First-principles data

Calculations on the point defect Ba_Sr in Sr2IrAuC [P4/mmm, tetragonal] (1 out of 12) with HSE06 hybrid DFT yield a substitution energy of 0.20 eV.
With r2SCAN meta-GGA, we obtain for the point defect O_P in LaNiP [P63/mmc, hexagonal] (1 out of 12) a substitution energy of 0.10 eV.
With SCAN+rVV10, we obtain for the (11-20) face of ZrNbCGe [P-3m1, trigonal] (film thickness 8.1 Å) a DOS near EF (about ±0.2 eV) of 0.502 states/eV per atom.
With r2SCAN meta-GGA, we obtain for the (001) face of Rh5In6 [Immm, orthorhombic] (film thickness 20.3 Å) a ⟨dNN⟩ of 2.721 angstrom, a distance between the top and bottom atomic planes of the slab of 18.52 angstrom and a smallest interatomic separation of 2.643 angstrom.
With evGW0@PBEsol, we obtain for Ba2Pd2SeS3 [Pm, monoclinic] a calculated bandgap energy of 0.92 eV.
With DFT (PBEsol), we obtain for the point defect Se_S in MgZn3S4 [I-42m, tetragonal] (1 out of 16) (remark: doubtful) a calculated largest eigenvalue gap in the neighborhood of the Fermi level of 2.271 eV. In the lab, Zn0.75Mg0.25S (alloy, P63mc) shows a band gap of 3.95 eV (film, 300 K, optical transmission).
Calculations on TiCoPtGa [I-4m2, tetragonal] with PET-OMat-S (machine-learned potential) yield an incompressibility of 181 GPa.
Calculations on the (100) face of Nb2Ir2In [P4/mbm, tetragonal] (film thickness 7.7 Å) with rev-vdW-DF2 yield a WF of 4.52 eV.
Calculations on the (10-10) face of YRh4Ga2Al [R-3m, rhombohedral] (film thickness 5.0 Å) with r2SCAN meta-GGA yield a calculated bandgap energy of 0.00 eV.
Calculations on MgHfRhGa [F-43m] with MS0 yield an average volume per atom of 16.5 Å³/atom.
With SevenNet-0 (machine-learned potential), we obtain for TiNb2WCo2 [I4mm, tetragonal] an ω_max(Γ) of the simulation cell of 197.4 cm⁻¹.
With DFT (PBEsol), we obtain for Yb2MnS4 [I41/amd, tetragonal] an a-axis length of 7.623 angstrom and a lattice constant c of 10.79 angstrom.
Calculations on the point defect In_Al (next to 3 Ag and 9 Al) in AgCuAl2 [P3m1, trigonal] (1 out of 18) with r2SCAN meta-GGA yield a DOS near EF (about ±0.4 eV) of 0.280 states/eV per atom.
With HSE06 hybrid DFT, we obtain for Cr substituting for Ga in zinc-blende GaN [F-43m] (3.7% Cr) (remark: doubtful: the cells may be in different spin or electronic states, so their differences needn't come from the stated change) a calculated largest eigenvalue gap in the neighborhood of the Fermi level of 1.522 eV. Measurements on undoped GaN (zincblende, F-43m) find a band gap of 3.3 eV (0 K, direct).
Calculations on the point defect Zn_Ag in Ag2Cu3Al8 [Cmmm, orthorhombic] (1 out of 4) with r2SCAN meta-GGA yield an a-axis length of 8.259 angstrom, a unit-cell parameter b of 12.16 angstrom, a lattice constant c of 4.135 angstrom, an average distance from the dopant site to its 8 nearest neighbors of 2.577 angstrom and a change in cell volume per atom of -0.690 %.
Calculations on Ca2PdPtAu2Al4 [Amm2, orthorhombic] with r2SCAN meta-GGA yield an incompressibility of 91 GPa.